Simulation summary

When BaNd2ZnO5 (I4/mcm) is calculated with r2SCAN+D3 (remark: of the electrons alone, at long wavelengths), the refractive index (RI) is 2.11 and the linear birefringence is 0.0218.
When aluminium nitride (on the r2SCAN structure) is calculated with r2SCAN with independent particles and G0W0's gap, at long wavelengths, the refractive index (RI) is 1.94 and the linear birefringence is 0.0334. Experiment gives it a refractive index of 2.19 (at 589 nm).
When X2 phase yttrium oxyorthosilicate is calculated with HSEsol (remark: of the electrons alone, at long wavelengths), the refractive index (RI) is 1.79 and the linear birefringence is 0.0231. Measurements on it find a refractive index of 1.8 (monoclinic C, single crystal).
When NaCl-type potassium bromide (on the r2SCAN+rVV10 structure) is calculated with DFT (r2SCAN) (remark: of the electrons alone, at long wavelengths), the refractive index (RI) is 1.57 and the linear birefringence is 0.000. In the lab, KBr (Fm-3m) shows a refractive index of 1.54 (IR window material).
We ran DFT-LDA on zinc tungsten oxide (P2/c) (remark: of the electrons alone, at long wavelengths) and found that its refractive index (RI) is 2.35 and its linear birefringence is 0.162. Experiment gives it a refractive index of 2.2.
We ran hybrid DFT (HSE06) on common salt (remark: of the electrons alone, at long wavelengths) and found that its refractive index (RI) is 1.54 and its linear birefringence is 0.000. Measurements on NaCl (Fm-3m) find a refractive index of 1.544 (halite, cubic, at 589 nm).
We ran DFT (r2SCAN) on Ba₃Sr₂Ti₅O₁₅ (C2/m) (on the r2SCAN+rVV10 structure) (remark: of the electrons alone, at long wavelengths) and found that its refractive index (RI) is 2.42 and its linear birefringence is 0.00259. In the lab, Ba0.6Sr0.4TiO3 (alloy, Pm-3m) shows a refractive index of 2.2 (film, at 790 nm).
When neodymium aluminum oxide (R3̄c) is calculated with DFT-LDA (remark: of the electrons alone, at long wavelengths), the refractive index (RI) is 2.14 and the linear birefringence is 0.0289.
We ran DFT (r2SCAN) on rutile magnesium difluoride (P4₂/mnm) (on the r2SCAN+rVV10 structure) (remark: of the electrons alone, at long wavelengths) and found that its refractive index (RI) is 1.40 and its linear birefringence is 0.0125. Measurements on MgF2 (P42/mnm) find a refractive index of 1.39 (at 500 nm, wavelength approximate) and a size of the birefringence of 0.012 (single crystal, at 589.3 nm).
We ran DFT-LDA on chalcopyrite zinc silicon diarsenide (remark: of the electrons alone, at long wavelengths) and found that its refractive index (RI) is 3.60 and its linear birefringence is 0.0432. When ZnSiAs2 (I-42d) is measured, the refractive index is 3.1 (experimental value quoted from a compilation).
We ran r2SCAN+U with independent particles and HSE06's gap, at 589 nm on olivine lithium iron(II) phosphate (on the r2SCAN+U structure) and found that its refractive index (RI) is 1.72 and its linear birefringence is 0.0132. In the lab, it shows a refractive index of 1.694 (triphylite, at 589 nm, least principal value) and a size of the birefringence of 0.008 (triphylite).
We ran DFT (r2SCAN) on stibnite (diantimony trisulfide) (on the r2SCAN+rVV10 structure) (remark: of the electrons alone, at long wavelengths) and found that its refractive index (RI) is 3.34 and its linear birefringence is 0.909. In experiments on Sb2S3 (Pnma), the refractive index is 4.46 (stibnite, at 589.3 nm, 293 K) and the size of the birefringence is 0.75 (stibnite, single crystal, at 589 nm, difference of two measured principal indices).
When zinc-blende GaSb (F-43m) (on the r2SCAN+D4 structure) is calculated with DFT (r2SCAN) (remark: of the electrons alone, at long wavelengths), the refractive index (RI) is 3.90 and the linear birefringence is 0.000. In the lab, it shows a refractive index of 3.8 (at 2200 nm).
We ran DFT (r2SCAN) on RTA (RTA) (remark: of the electrons alone, at long wavelengths) and found that its refractive index (RI) is 1.89 and its linear birefringence is 0.107. In experiments on RbTiO(AsO4) (Pna21), the refractive index is 1.811 (orthorhombic, single crystal, at 1064 nm, middle principal value) and the size of the birefringence is 0.0782 (at 1064 nm).
When beryllium orthosilicate (R3̄) is calculated with DFT (PBE) (remark: of the electrons alone, at long wavelengths), the refractive index (RI) is 1.70 and the linear birefringence is 0.0160. Experiment gives it a refractive index of 1.66 (phenakite, at 589 nm, mean index) and a size of the birefringence of 0.016 (phenakite, single crystal, at 589 nm).
We ran DFT (PBEsol) on euclase (BeAlSiO₄(OH)) (remark: of the electrons alone, at long wavelengths) and found that its refractive index (RI) is 1.71 and its linear birefringence is 0.0207. When BeAlSiO4(OH) (P21/c) is measured, the refractive index is 1.66 (euclase, at 589 nm, single value) and the size of the birefringence is 0.019 (euclase, single crystal, at 589 nm).
We ran DFT (r2SCAN) on galena (PbS) (Fm-3m) (on the r2SCAN+rVV10 structure) (remark: of the electrons alone, at long wavelengths) and found that its refractive index (RI) is 3.79 and its linear birefringence is 0.000. In experiments on it, the refractive index is 4.29 (at 619.9 nm).
When rock-salt LiCl (Fm-3m) is calculated with r2SCAN0 (remark: of the electrons alone, at long wavelengths), the refractive index (RI) is 1.66 and the linear birefringence is 0.000. In the lab, LiCl (Fm-3m) shows a refractive index of 1.662 (at 589 nm, 298 K).
We ran BLYP on perovskite potassium trifluorocobaltate(II) (Pm3̄m) (remark: of the electrons alone, at long wavelengths) and found that its refractive index (RI) is 1.72 and its linear birefringence is 0.000. In experiments on KCoF3 (Pm-3m), the refractive index is 1.475 (at 589 nm).
When CdCl2-type cobaltous chloride (on the r2SCAN+D4 structure) is calculated with hybrid DFT (HSE06) (remark: on the structure from r²SCAN+D4, of the electrons alone, at long wavelengths), the refractive index (RI) is 1.84 and the linear birefringence is 0.204. Measurements on CoCl2 (R-3m) find a refractive index of 1.51 (at 630 nm).
When rock-salt europium monoselenide (Fm3̄m) is calculated with HSEsol (remark: of the electrons alone, at long wavelengths), the refractive index (RI) is 2.60 and the linear birefringence is 0.000. In the lab, it shows a refractive index of 2.43 (at the 4f-5d absorption edge).
When cupric sulfate (Pnma) is calculated with DFT (PBEsol) (remark: of the electrons alone, at long wavelengths), the refractive index (RI) is 2.89 and the linear birefringence is 0.346. In experiments on it, the refractive index is 1.733 (at 589 nm, 298 K).
We ran hybrid DFT (HSE06) on diopside (calcium magnesium disilicate) (remark: of the electrons alone, at long wavelengths) and found that its refractive index (RI) is 1.66 and its linear birefringence is 0.0332. As measured, CaMgSi2O6 (C2/c) has a refractive index of 1.685 (diopside, at 589 nm, mean of highest and lowest indices) and a size of the birefringence of 0.029 (diopside, single crystal, natural gem material).
We ran hybrid DFT (HSE06) on α-Al2O3 (R-3c) (on the r2SCAN structure) (remark: on the structure from r²SCAN, of the electrons alone, at long wavelengths) and found that its refractive index (RI) is 1.75 and its linear birefringence is 0.00713. When it is measured, the refractive index is 1.77 (corundum, 298 K) and the size of the birefringence is 0.008 (corundum, ruby and sapphire varieties).
We ran DFT (r2SCAN) on PrScO3 (Pnma) (on the r2SCAN+rVV10 structure) (remark: of the electrons alone, at long wavelengths) and found that its refractive index (RI) is 2.14 and its linear birefringence is 0.0529. When PrScO3 (Pnma) is measured, the refractive index is 2.15 (film, at 400 nm, ellipsometry).
When cubic dimagnesium silicide (on the r2SCAN structure) is calculated with r2SCAN with independent particles and G0W0's gap, at 589 nm, the refractive index (RI) is 4.48 and the linear birefringence is 0.000. In the lab, it shows a refractive index of 4 (at 550 nm, approximate value).
When terbium orthoferrite (Pnma) (on the r2SCAN+rVV10 structure) is calculated with hybrid DFT (HSE06) (remark: on the structure from r²SCAN+rVV10, of the electrons alone, at long wavelengths), the refractive index (RI) is 2.24 and the linear birefringence is 0.0473.
When paratellurite (tellurium(IV) oxide) is calculated with DFT (PBE) (remark: of the electrons alone, at long wavelengths), the refractive index (RI) is 2.35 and the linear birefringence is 0.145. In experiments on it, the refractive index is 2.26 (at 633 nm) and the size of the birefringence is 0.16 (paratellurite, single crystal, at 589 nm).
We ran revPBE+D3 on rock-salt CsF (Fm-3m) (remark: of the electrons alone, at long wavelengths) and found that its refractive index (RI) is 1.50 and its linear birefringence is 0.000. In the lab, CsF (Fm-3m) shows a refractive index of 1.472 (cubic, single crystal, at 1000 nm, 298 K).
We ran BLYP on α-SnSe (Pnma) (remark: it relaxed far from the starting structure; of the electrons alone, at long wavelengths) and found that its refractive index (RI) is 2.92 and its linear birefringence is 0.735. Experiment gives it a refractive index of 3.8 (at 589 nm).
When MgTe₂O₅ (Pbcn) is calculated with DFT (r2SCAN) (remark: of the electrons alone, at long wavelengths), the refractive index (RI) is 2.04 and the linear birefringence is 0.131.
When rock-salt BaS (Fm-3m) (on the r2SCAN+rVV10 structure) is calculated with r2SCAN+rVV10 with independent particles and r2SCAN+rVV10's gap, at long wavelengths, the refractive index (RI) is 2.18 and the linear birefringence is 0.000. In experiments on it, the refractive index is 2.155 (at 589 nm, 298 K).